Simulation summary

Q: What does optB88-vdW give for TiMo2Pt (Ama2)?
A: The density of states within about 0.2 eV of the Fermi level is 1.022 states/eV per atom.

Task: estimate the r2SCAN+D3(BJ) result for ordered ZrS0.5SeTe0.5 (P3m1).
Answer: density of states within about 0.2 eV of the Fermi level 0.141 states/eV per atom

Task: estimate the DFT (r2SCAN) result for LuCuSi (P63mc) (+2% biaxial strain in the (0001) plane).
Answer: density of states within about 0.2 eV of the Fermi level 0.140 states/eV per atom, energy relative to the unstrained cell 7.596 meV/atom and mean in-plane stress, positive in tension 3.685 GPa

Task: estimate the DFT (PBEsol) result for ScAgCuMg (F-43m).
Answer: density of states within about 0.2 eV of the Fermi level 0.660 states/eV per atom, mean Fermi velocity 5.187 10⁵ m/s, shear modulus (Hill average) 34.45 GPa, Young's modulus (Hill average) 91.13 GPa, elastic constant C11 111.8 GPa and elastic constant C12 72.65 GPa

Task: estimate the hybrid DFT (HSE06) result for Ca2CuO3 (Immm).
Answer: density of states within about 0.2 eV of the Fermi level 0.086 states/eV per atom

Q: What does LDA (VWN) give for ZrAuGe2 (P4/nmm)?
A: The density of states within about 0.2 eV of the Fermi level is 0.424 states/eV per atom.

Task: estimate the DFT (r2SCAN) result for LaCuSn (P63mc) (remark: doubtful: this method may have relaxed the cell to another structure than the given one).
Answer: density of states within about 0.2 eV of the Fermi level 0.289 states/eV per atom, shear modulus (Hill average) 43.29 GPa, Young's modulus (Hill average) 107.8 GPa, elastic constant C11 148.4 GPa, elastic constant C12 50.07 GPa and elastic constant C13 44.07 GPa

In experiments on TaC (Fm-3m), the plasma energy is 7.9 eV (fit to optical phase data).
Task: estimate the DFT (LDA) result for rock-salt TaC (Fm-3m).
Answer: density of states within about 0.2 eV of the Fermi level 0.308 states/eV per atom, mean Fermi velocity 9.595 10⁵ m/s, Drude plasma energy (mean over directions) 8.334 eV and resistivity times mean free path, ρλ (mean over directions) 6.887 10⁻¹⁶ Ω m²

Q: What does vdW-DF-cx give for Ca2IrCdC (P4/mmm)?
A: The density of states within about 0.2 eV of the Fermi level is 0.428 states/eV per atom.

Q: What does DFT (PBEsol) give for Sr2Ag (Pnnm)?
A: The density of states within about 0.2 eV of the Fermi level is 0.683 states/eV per atom.

Q: What does mBEEF give for ScRhAu2 (P4/mmm) (under uniaxial strain of +3% in the [110] direction, other dimensions fixed)?
A: The density of states within about 0.2 eV of the Fermi level is 0.135 states/eV per atom, the energy relative to the unstrained cell is 7.956 meV/atom and the uniaxial stress, positive in tension is 5.633 GPa.

Task: estimate the DFT (LDA) result for ZrAuHg4 (P6/mmm).
Answer: density of states within about 0.2 eV of the Fermi level 0.497 states/eV per atom